In the lab, TiCl3 (R-3) shows a volume of 24.04 Å³/atom (diffraction). According to r²SCAN+rVV10, alpha-TiCl₃ [R3̄, #148] has an atomic volume of 22.4 Å³/atom.
As measured, Mg2PN3 (Cmc21) has a volume of 10.87 Å³/atom (diffraction). At the PET-MAD-S 1.6 (machine-learned potential) level, Mg2PN3 [Cmc21] shows an atomic volume of 10.8 Å³/atom.
According to SevenNet-l3i5 (machine-learned potential), Pd₃LiSr₃ [Cmcm, #63] has an atomic volume of 26.0 Å³/atom.
At the r²SCAN+D3(BJ) level, Sn₄SeS₃Te₄ [Cm, #8] shows an atomic volume of 28.4 Å³/atom.
According to r²SCAN+D3(BJ), C₁₇H₁₀N₅O₈Se₄ [P1̄, #2] has an atomic volume of 11.8 Å³/atom.
According to PBEsol, AlTe [Fm-3m] has an atomic volume of 24.2 Å³/atom.
According to PBEsol, RhRb₂CsO₄ [I4̄m2, #119] has an atomic volume of 20.1 Å³/atom.
According to N12, CmPt2 [Fd-3m] (at 6 GPa) has an atomic volume of 18.2 Å³/atom.
According to r²SCAN+SOC, BiLa₂Te [Pmmm, #47] has an atomic volume of 35.5 Å³/atom.
At the SevenNet-0 (machine-learned potential) level, Ni₃CoTaZr [Cc, #9] shows an atomic volume of 13.4 Å³/atom.
At the OFR2 level, TaBaO₂ [C2/m, #12] shows an atomic volume of 14.3 Å³/atom.
According to GFN1-xTB (tight binding), Ga₃In₂P₄As [Cm, #8] (at 2 GPa) has an atomic volume of 23.2 Å³/atom.
Measurements on Ag6GeSO8 (I41/amd) find a volume of 14.42 Å³/atom (diffraction). According to r²SCAN, Ag6GeSO8 [I41/amd] has an atomic volume of 13.9 Å³/atom.
According to BEEF-vdW, Ti₂WCr₃C₆ [C2/m, #12] has an atomic volume of 9.5 Å³/atom.
According to r²SCAN, TiHfYKO₆ [F4̄3m, #216] (at 8 GPa) has an atomic volume of 12.1 Å³/atom.
At the rev-vdW-DF2 level, NiZrAs [Cmcm, #63] ((001) plane strained biaxially by +0.8%) shows an atomic volume of 16.9 Å³/atom.
At the PBEsol level, HfLu₂SrO₆ [R3̄, #148] ((0001) plane strained biaxially by -1%) shows an atomic volume of 14.5 Å³/atom.
Measurements on Mo (Im-3m) find a volume of 15.57 Å³/atom (diffraction). At the EAM (force field) level, Mo [Im3̄m, #229] shows an atomic volume of 15.6 Å³/atom.
At the r²SCAN level, ZnCd₂Sc [Fm3̄m, #225] shows an atomic volume of 19.1 Å³/atom.
When CBr2Se4 (Pna21) at ambient pressure is measured, the volume is 26.82 Å³/atom (diffraction). At the r²SCAN+D3(BJ) level, CBr₂Se₄ [Pna2₁, #33] (at 1 GPa) shows an atomic volume of 25.3 Å³/atom.
At the r²SCAN+rVV10 level, Sn₂H₂Cl₄ [P2₁/c, #14] (at 1 GPa) shows an atomic volume of 22.7 Å³/atom.
According to PBEsol, Ti₆GeSb [Pm3̄, #200] has an atomic volume of 16.3 Å³/atom.
At the rev-vdW-DF2 level, Pt₂SnS₂Se₄ [P3m1, #156] (ε_[11̄00] = -1.2%, uniaxial) shows an atomic volume of 21.5 Å³/atom.
At the HSE06 level, CaAg6Pb2 [P4/mmm] shows an atomic volume of 22.7 Å³/atom.
At the r²SCAN level, Sc3Ga2Al2N7 [R3m] (+1.2% uniaxial strain along [11-20]) shows an atomic volume of 10.0 Å³/atom.
According to PBEsol, Al₂STe₂ [Imm2, #44] has an atomic volume of 28.5 Å³/atom.
According to PBEsol, Ba3CaRu2S9 [P-3m1] has an atomic volume of 22.5 Å³/atom.
At the PBEsol level, Cr₄Nb₅ [I4/mmm, #139] shows an atomic volume of 14.7 Å³/atom.
At the LDA level, MoTaSnS₆ [P3m1, #156] (at 1.5 GPa) shows an atomic volume of 18.1 Å³/atom.
According to PET-MAD-S 1.6 (machine-learned potential), Zr2Sn [I4/mcm] has an atomic volume of 23.0 Å³/atom.
At the r²SCAN level, Ge₂Sb₂Se₅ [Cm, #8] shows an atomic volume of 26.7 Å³/atom.
According to PBEsol, AlIn₃P₂Sb₂ [P3m1, #156] has an atomic volume of 28.4 Å³/atom.